With PBE, we obtain for galena (lead sulfide) (space group Fm-3m, no. 225) (+2.25% biaxial strain in the (001) plane) a lowest optical phonon frequency at Γ (imaginary shown as negative) of -61.38 cm^-1.

Calculations on ordered AlAs0.5Sb0.5 (space group R3m, no. 160) with PBE yield a volume of 27 Å3/atom.

With WC, we obtain for ordered ScIn0.5Al0.5O3 (space group R3, no. 146) a volume of 11 Å3/atom.

Calculations on a sheet of Mo3Se5S (-0.75% biaxial strain in its plane) with r2SCAN+rVV10 (remark: doubtful) yield a CBM depth below vacuum of 4.0 eV.

Calculations on TiTaO4 (space group R-3m, no. 166) with r2SCAN yield a magnetic moment of 0.2 μB per atom.

Calculations on δ-MgB2H8 with LDA yield a CBM effective mass of 0.51 m_e.

With PBE, we obtain for YZr2Ni3Al3 (space group Imm2, no. 44) (-2.4% biaxial strain in the (001) plane) a volume of 16 Å3/atom.

Calculations on Si2GeO6 (space group C2, no. 5) (+3.6% biaxial strain in the (001) plane) with PBE (remark: doubtful) yield a m_h* (harmonic average over directions) of 3.362 m_e.

Calculations on ordered Ge0.5Si0.5O2 (space group Cmmm, no. 65) with PBE+D3 yield a m_h* (harmonic average over directions) of 1.363 m_e.

Calculations on TlGaSeTe (space group Pm) with LDA yield a ΔE relative to the Fmmm configuration of -1.278 meV/atom.

Calculations on tungsten digermanide (space group I4/mmm, no. 139) with r2SCAN (remark: without LO-TO splitting) yield a highest Γ-point phonon frequency of 274 cm^-1.

Calculations on Sn2ZrMo2S10 (space group P-3m1, no. 164) with rVV10 yield a density of electronic states g(E) within roughly 0.4 eV on either side of the Fermi level of 0.365 states/eV per atom, a spin polarization ratio near the Fermi energy of -0.91 % and a maximum site-projected spin moment of 0.097 Bohr magnetons.

With PBE, we obtain for ordered Ta0.5Nb0.5VO5 (space group Pm, no. 6) (+0.5% biaxial strain in the (100) plane) a lattice parameter along the a axis of 5.497 Å, a length of lattice vector b of 3.470 Å, a unit cell dimension c of 11.93 Å, a mass per unit volume of 3.910 g/cm³, a nearest-neighbor distance averaged over all atoms of 1.788 Å and a shortest V–neighbor distance in the first coordination shell of 1.640 Å.

With PBE, we obtain for K2TlScBr6 (space group Fm-3m, no. 225) a computed direct band gap of 2.733 eV.

With PET-OMat-S (machine-learned potential), we obtain for PdNi2 (space group P-3m1) a lowest optical phonon frequency at Γ (imaginary shown as negative) of 96.18 cm^-1.

With LDA, we obtain for CoNiSi4 (space group C2/m, no. 12) (+2% biaxial strain in the (001) plane) a strain energy per atom of 8.311 meV/atom and an average in-plane stress (tensile positive) of 5.447 GPa.

Calculations on CaTiNP (space group R3m, no. 160) with LDA yield a density of electronic states g(E) within roughly 0.2 eV on either side of the Fermi level of 0.259 states/eV per atom and a ⟨v_F⟩ of 5.011 10⁵ m/s.

With PBEsol, we obtain for Mg3ZnO4 (space group Pm-3m) a mean high-frequency relative permittivity of 3.833.

Calculations on Sc2GeTiO7 (space group Cm, no. 8) with r2SCAN yield a formation energy of -3.2 eV per atom.

With LDA (VWN), we obtain for 1T-titanium diselenide a density of electronic states g(E) within roughly 0.2 eV on either side of the Fermi level of 0.330 states/eV per atom and a ⟨v_F⟩ of 4.248 10⁵ m/s.

Measurements on BN (F-43m) find a volume of 5.91 Å³/atom (diffraction). With rev-vdW-DF2, we obtain for r-BN (space group R3m) a volume of 9 Å3/atom.

Calculations on anatase-type zirconia (-2% biaxial strain in the (110) plane) with PBEsol yield a perpendicular strain ε_⊥ along the (110) normal of 2.563 %.

Calculations on D022 VNi3 (at 4.5 GPa) with PBE yield a density of electronic states g(E) within roughly 0.2 eV on either side of the Fermi level of 0.640 states/eV per atom and a ⟨v_F⟩ of 2.801 10⁵ m/s.

With SevenNet-l3i5 (machine-learned potential), we obtain for SnLa2TiO6 (space group R-3, no. 148) a lowest optical phonon frequency at Γ (imaginary shown as negative) of -94.87 cm^-1.

Calculations on LiMgF2 (space group P4/mmm, no. 123) (at 10 GPa) with PET-OMAD-S (machine-learned potential) yield an incompressibility of 82 GPa.

As measured, Co3S4 (Fd-3m) has a formation enthalpy of -359.2 kJ/mol (298 K). Calculations on tricobalt tetrasulfide (space group Fd-3m, no. 227) with PBEsol (remark: doubtful: it includes the strain energy of another functional's geometry) yield a formation energy of -0.6 eV per atom.

Calculations on Ni5Au7AgIn3 (space group Amm2, no. 38) with PBEsol yield a density of electronic states g(E) within roughly 0.4 eV on either side of the Fermi level of 0.627 states/eV per atom.

With CHGNet 0.3.0 (machine-learned potential), we obtain for GeSi3C3Sn (space group P3m1, no. 156) (+1.5% biaxial strain in the (10-10) plane, other dimensions held) a strain energy per atom of 6.013 meV/atom and an average in-plane stress (tensile positive) of 4.709 GPa.

With RPBE, we obtain for Sr2AlBiO6 (space group Fm-3m) (remark: doubtful: it includes the strain energy of another functional's geometry) a formation energy of -2.0 eV per atom.

With PBEsol, we obtain for TaVN2 (space group P4/mmm) (at 5 GPa) a volume change of -1.391 %.

With r2SCAN, we obtain for Ta5TiC6 (space group C2/m) (+1.5% biaxial strain in the (001) plane) a density of electronic states g(E) within roughly 0.4 eV on either side of the Fermi level of 0.309 states/eV per atom, a strain energy per atom of 9.656 meV/atom and an average in-plane stress (tensile positive) of 9.371 GPa.

Calculations on ordered ScVGe0.5Si0.5 (space group P4mm, no. 99) (-1% uniaxial strain along [100]) with PBEsol yield a density of electronic states g(E) within roughly 0.2 eV on either side of the Fermi level of 0.979 states/eV per atom, a spin polarization ratio near the Fermi energy of 2.60 % and a maximum site-projected spin moment of 0.164 Bohr magnetons.